crystal, space group, system, theory, result, experiment
Heusler LiAg2Sn, Fm-3m, -, r²SCAN, volume 18 Å³/atom, "volume 17.90 Å³/atom (293 K, diffraction)"
BiInTeO6, P-31c, -, r²SCAN shifted to the HSE06 gap, onset of direct absorption at 1 per μm 3.70 eV; computed onset above band gap 0.37 eV; onset of direct absorption at 10 per μm 4.07 eV; direct absorption at 589 nm 0.00 per μm; efficiency of an ideal solar cell 0.5 μm thick by direct absorption 0.5 %, -
tetragonal thallium monoselenide, I4/mcm, -, r²SCAN+rVV10, gap slope with pressure -181 meV/GPa; computed gap slope with log volume 5.47 eV; computed least direct gap slope with log volume 3.58 eV; hydrostatic bulk modulus 30.3 GPa, "pressure slope of the gap -200 meV/GPa (TlSe type, single crystal, indirect gap, optical absorption), bulk modulus 26.8 GPa (TlSe type (TlSe I), polycrystal, 298 K, high-pressure X-ray diffraction)"
Sc5Mg5Ag2, C2/m, -, r²SCAN, "electrons per atom (filled shells, Sc 3d) 2.1; band centre from the Fermi level (filled shells, Sc 3d) -1.11 eV; electrons per atom (filled shells, Ag 4d) 9.7; band centre from the Fermi level (filled shells, Ag 4d) -5.61 eV", -
Sr3Pd8Au, R-3m, -, r²SCAN, states at the Fermi level 0.57 per eV per atom, -
Y5Ir2Pb, I4/mcm, -, r²SCAN, net magnetic moment 0.1 μB/atom, -
Ca2Pd12P7, P-3, -, r²SCAN, permittivity at 633 nm (ε1) -3.8; permittivity at 633 nm (ε2) 16, -
Ta6CoRh5, Immm, -, r²SCAN, site moments (Co) 1.19 μB, -
Ba8IrAu2, C2/m, -, r²SCAN+rVV10, elastic constant (C11) 29.1 GPa; elastic constant (C12) 9.0 GPa; elastic constant (C13) 7.5 GPa; elastic constant (C22) 21.6 GPa; elastic constant (C23) 7.6 GPa; elastic constant (C33) 17.6 GPa, -
Ta2RuPd, P4/mmm, 99Ru Mössbauer spectroscopy, r²SCAN, isomer shift against Ru metal (Ru) 0.09 mm/s; quadrupole coupling (Ru) 0.40 mm/s; field gradient Vzz (Ru) 5.14 ×10²¹ V/m²; field gradient's asymmetry (Ru) 0.00, -
delta-dinickel silicide, -, -, r²SCAN, "electrons per atom (filled shells, Ni 3d) 8.9; band centre from the Fermi level (filled shells, Ni 3d) -2.56 eV; electrons per atom (filled shells, Si 3p) 3.1; band centre from the Fermi level (filled shells, Si 3p) -5.16 eV", -
RbMoBr3Cl3, Cm, -, r²SCAN+U+rVV10, magnetisation 0.046 T, -